Calculations on cristobalite-type GeO2 (P4_12_12) with DFT-r2SCAN yield a theoretical minimum direct band gap of 4.086 eV. When GeO2 (rutile, P42/mnm) is measured, the band gap is 4.68 eV (10 K, optical absorption).
With PET-OMAD-S (machine-learned potential), we obtain for In1 Li1 S2 (Pmmm) a volume of 23.8 Å³/atom. As measured, In1 Li1 S2 (Pna21) has a volume of 22.43 Å³/atom (diffraction).
Calculations on Pt1 S4 W1 (P-6m2) (+2% biaxial strain in the (0001) plane) with DFT-PBEsol yield an electronic density of states near the Fermi level (within about 0.2 eV) of 0.488 states/eV per atom.
Calculations on a sheet of Br2 Ti1 (-1.2% uniaxial strain along a shortest lattice vector) with DFT-r2SCAN yield a hole effective mass (harmonic mean over directions) of 2.103 m_e, an elastic strain energy of 1.368 meV/atom and an in-plane uniaxial stress (+ tensile, − compressive) of -0.920 N/m.
Calculations on ordered CsPbCl1.5I1.5 (Pmm2) with HSE06@PBE yield a theoretical electronic band gap of 2.42 eV.
With DFT-r2SCAN, we obtain for Pb2ZrTiO6 (Amm2) (remark: doubtful) a closest interatomic contact involving lead of 2.381 Å.
With DFT-PBEsol, we obtain for ordered ScGa0.5Al0.5O3 (Cm) (-1.5% uniaxial strain along [100]) a length of lattice vector a of 11.52 Å, a cell length b of 3.114 Å, a lattice constant c of 5.847 Å, a density of 4.489 g/cc, an average nearest-neighbor distance ⟨d_NN⟩ of 1.910 Å and a smallest first-neighbour distance of oxygen of 1.784 Å.
Calculations on ordered Sc0.25In0.75N (P3m1) (+1.6% biaxial strain in the (0001) plane) with DFT-HSE06 yield a theoretical minimum direct band gap of 1.560 eV.
With DFT-r2SCAN, we obtain for ScHfCu2 (P4/mmm) (+1% uniaxial strain along [100]) a volume of 17.0 Å³/atom.
Calculations on Cu1 Mg1 P1 (Pnma) (+3% shear strain between [100] and [001]) with DFT-HSE06 yield a theoretical minimum direct band gap of 1.438 eV.
With DFT-PBEsol, we obtain for ordered In0.5GaAl0.5O3 (R3) (-3% uniaxial strain along [0001]) a length of lattice vector a of 5.101 Å, a lattice constant c of 13.16 Å, a density of 6.334 g/cc, an average nearest-neighbor distance ⟨d_NN⟩ of 1.927 Å, a smallest first-neighbour distance of gallium of 1.939 Å and a maximum first-shell bond length around gallium of 2.075 Å.
With PET-OMat-S (machine-learned potential), we obtain for rock-salt MgS a bulk modulus K of 71 GPa. Experimentally, MgS (Fm-3m) has a bulk modulus of 78.9 GPa.
Calculations on Co6 Nb3 Pt1 W3 (Cm) with DFT (LDA) yield an electronic density of states near the Fermi level (within about 0.4 eV) of 1.060 states/eV per atom.
Calculations on Fe1 Li1 N1 O4 (P2_12_12_1) with PBE+U yield a length of lattice vector a of 4.559 Å, a cell length b of 5.938 Å and a lattice constant c of 9.995 Å.
Calculations on NaAuClI (Pmm2) with PBE+D3(BJ) yield a volume of 26.5 Å³/atom.
With DFT-PBE, we obtain for ordered CdSe0.5Te0.5 (P3m1) (-1.5% biaxial strain in the (11-20) plane) a theoretical electronic band gap of 0.33 eV.
Calculations on ordered Cd0.25Zn0.75S0.75Se0.25 (R3m) (+3% biaxial strain in the (0001) plane) with SevenNet-0 (machine-learned potential) yield an elastic strain energy of 13.90 meV/atom and an average in-plane stress (tensile positive) of 3.181 GPa.
With rev-vdW-DF2, we obtain for paraelectric LiNbO3 (R-3c) a theoretical electronic band gap of 2.43 eV. In experiments on LiNbO3 (R3c), the optical gap is 3.85 eV (optical absorption).
Calculations on Li1 Mo1 Ta2 (Fm-3m) with DFT-PBEsol yield a length of lattice vector a of 6.345 Å, a density of 12.09 g/cc and an average nearest-neighbor distance ⟨d_NN⟩ of 2.747 Å.
With DFT-PBEsol, we obtain for ordered NaGa0.5Al0.5O2 (Pc) a conduction-band effective mass of 0.39 m_e.
Calculations on AgTe2Se (I4/mmm) with DFT-PBEsol yield a volume of 24.9 Å³/atom.
Calculations on a sheet of Ga1 S1 with HSE03 yield an ionisation energy of 6.69 eV.
With DFT (LDA), we obtain for C3 Ge2 Si5 (R3m) (remark: doubtful: it includes the strain energy of another functional's geometry) a formation energy of 0.28 eV per atom.
With DFT (LDA), we obtain for Al1 Ga4 In1 N6 (P3m1) a volume of 11.7 Å³/atom.
With DFT-r2SCAN, we obtain for γ-TiAl (P4/mmm) (at 6 GPa) an in-plane ρ_0 × λ (⊥ c) of 8.241 10⁻¹⁶ Ω m² and a ρλ along the c-axis of 10.45 10⁻¹⁶ Ω m².
With vdW-DF-C09, we obtain for sudburyite (PdSb) (P63/mmc) an electronic density of states near the Fermi level (within about 0.2 eV) of 0.459 states/eV per atom and an average electron speed at the Fermi level of 7.878 10⁵ m/s.
Calculations on Au3 Cu3 Ge2 Li4 (Cm) with DFT-PBE yield a length of lattice vector a of 8.625 Å, a cell length b of 5.455 Å, a lattice constant c of 9.151 Å, a density of 7.870 g/cc, an average nearest-neighbor distance ⟨d_NN⟩ of 2.626 Å and a cell angle beta (conventional cell) of 110.7 °.
Calculations on ordered Sn0.3Ge0.3Si0.4 (Imm2) with DFT-PBE yield a formation energy of 0.12 eV per atom.
Calculations on GaAlO3 (Pmn21) (-1% biaxial strain in the (001) plane) with HSE06@PBE yield a theoretical minimum direct band gap of 4.355 eV. Measurements on GaAlO3 (alloy, R-3c) find a band gap of 6.45 eV (film, XPS energy-loss onset).
Calculations on CsCl-type RbI (Pm-3m) with DFT-r2SCAN yield a theoretical minimum direct band gap of 4.378 eV. Experimentally, RbI (rocksalt, Fm-3m) has a band gap of 6.1 eV.
With PBE0@PBE, we obtain for ordered Ge0.5Si0.5O2 (C2) (+2.4% biaxial strain in the (001) plane, other dimensions held) a theoretical electronic band gap of 7.00 eV.
Calculations on As2 Ga1 In2 P1 (Cm) (-1% uniaxial strain along [001]) with MACE-MPA-0 (machine-learned potential) yield a volume of 26.5 Å³/atom.